First-principles data

Task: estimate the r²SCAN result for Al3RhS6 [R3].
Answer: net magnetic moment 0.00 μB per atom

Q: What does r²SCAN give for a Pt₂IrNi₃(0001) slab [P3m1] (slab: large)?
A: The adsorption energy of F by r2SCAN is 0.94 eV.

Q: What does r²SCAN+rVV10 give for IrAlCl₆ [Fdd2]?
A: The net magnetic moment is 0.00 μB per atom.

Task: estimate the r²SCAN result for In₂TeSe₂ [R3m].
Answer: formation energy -0.58 eV per atom

Q: What does r²SCAN+rVV10 give for a Cd₂HgF₆(21̄1̄4) slab [P3₁12]?
A: The surface energy is 0.76 J/m².

Task: estimate the r²SCAN result for Al₄CuPtNa₂Ge₂ [I4/mmm].
Answer: formation energy -0.43 eV per atom

Q: What does optB86b-vdW give for Sr3HgIn8I32 [C2/m]?
A: The density is 4.68 g/cm³ and the energy above competing phases is 35 meV/atom.

Q: What does r²SCAN give for IrCaO₃ [P2₁/m]?
A: The net magnetic moment is 0.20 μB per atom.
In experiments on IrCaO3 (Cmcm), the saturation moment per atom is 0.008 μB (polycrystal, 5 K, SQUID magnetometry).

Task: estimate the HSE result for Al₄SrO₇ [C2/c].
Answer: calculated band gap 5.55 eV
Experiment gives Al4SrO7 (C2/c) an optical gap of 5.11 eV (powder, doped with 15% Dy3+, combustion synthesis, UV absorption).

Q: What does r²SCAN give for Hf₇Pt₂N₆ [P6₃/mmc]?
A: The density is 14.74 g/cm³, the energy above competing phases is 116 meV/atom, the cohesive energy is 7.30 eV/atom and the states at Fermi level is 0.30 per eV per atom.

Q: What does r²SCAN give for Rh₅Ti₂B₅ [P3m1]?
A: The net magnetic moment is 0.00 μB per atom.

Q: What does r²SCAN give for Os₃Ti₂Si [Cmcm]?
A: The net magnetic moment is 0.00 μB per atom.

Task: estimate the r²SCAN+rVV10, against HSE06's band edges result for interstitial H in 2H-SnS2 [P-3m1].
Answer: defect's deepest level, from the nearer band edge 0.36 eV, defect's donor level, below the conduction-band bottom 0.36 eV and formation energy of interstitial H⁺ at the valence-band top -0.46 eV

Task: estimate the r²SCAN result for cubic perovskite MgRbF₃ [Pm3̄m].
Answer: density 4.14 g/cm³, energy above competing phases -17 meV/atom and cohesive energy 4.56 eV/atom

Q: What does HSE give for V₂Cr₂Al₂O₉ [P3̄c1]?
A: The volume is 9.4 Å³ per atom.

Task: estimate the a learned potential, on a structure that the potential relaxed and DFT didn't result for IrBaGe [P4/nmm].
Answer: volume by a learned potential, on a structure that it relaxed and DFT didn't 23.47 Å³ per atom, formation energy by a learned potential, on a structure that it relaxed and DFT didn't -0.406 eV per atom and energy above rivals by a learned potential, on a structure that it relaxed and DFT didn't 185 meV per atom

Q: What does r²SCAN+U+rVV10 give for the (031) surface of CuO [P21/c] (remark: perhaps lowered by a distortion)?
A: The surface energy is 1.75 J/m².

Task: estimate the r²SCAN result for Ba₁₂SrO₂₀ [I4mm].
Answer: density 5.70 g/cm³, energy above competing phases 12 meV/atom and cohesive energy 4.85 eV/atom

Task: estimate the r²SCAN result for WNaO₃ [C2/m].
Answer: shear modulus 98 GPa and Young's modulus 250 GPa

Task: estimate the HSE06+D3 result for Cd₂Ca₂As₂Te [R3̄m].
Answer: calculated least direct gap 1.61 eV, calculated band gap with spin-orbit coupling 1.40 eV, density 5.53 g/cm³ and energy above competing phases 2 meV/atom

Task: estimate the r²SCAN result for a Co₂BaP₄(211) slab [I4/mmm].
Answer: surface energy 0.81 J/m²

Task: estimate the r²SCAN+rVV10 result for In₄SbAsP₂ [I4̄].
Answer: density 5.28 g/cm³, energy above competing phases 21 meV/atom and cohesive energy 3.24 eV/atom

Task: estimate the r²SCAN result for Rb₅NaAl₃O₁₂B₃ [P1].
Answer: density 3.30 g/cm³, energy above competing phases 62 meV/atom and cohesive energy 5.39 eV/atom

Q: What does r²SCAN give for an Al₃WSc₂(112̄3) slab [R3̄m]?
A: The work function is 3.99 eV.

Q: What does r²SCAN give for Ta₄GaTe₈ [R3m]?
A: The volume is 27.1 Å³ per atom.

Task: estimate the r²SCAN result for Co₂P [P4/nmm].
Answer: volume 10.8 Å³ per atom
As measured, Co2P (Pnma) has a volume of 10.92 Å³/atom (diffraction).

Q: What does r²SCAN+rVV10 give for In4Se3 [Pnnm]?
A: The net magnetic moment is 0.00 μB per atom.

Task: estimate the HSE result for NaCuZnTe2 [P3m1].
Answer: calculated least direct gap 1.10 eV, calculated band gap with spin-orbit coupling 0.92 eV, density 5.17 g/cm³ and energy above competing phases 34 meV/atom

Q: What does HSE06 with spin-orbit coupling give for ottemannite Sn2S3 [Pnma]?
A: The calculated band gap is 1.23 eV.
Experimentally, Sn2S3 (Pnma) has a band gap of 1.1 eV (single crystal, 300 K, indirect, XPS and IPES).

Q: What does HSE give for CaFe₄As₂O₂₄S₄ [Fddd]?
A: The calculated least direct gap is 3.20 eV and the calculated band gap with spin-orbit coupling is 3.18 eV.

Q: What does r²SCAN give for the hydrogen interstitial in AlInBeSiN₄ [Pc] (remark: may include the filling of a band)?
A: The binding energy of one added H atom is -2.36 eV.

Q: What does HSE give for LiLa2TaO6 [P21/c]?
A: The calculated least direct gap is 5.68 eV, the calculated band gap with spin-orbit coupling is 5.63 eV, the density is 7.20 g/cm³ and the energy above competing phases is 9 meV/atom.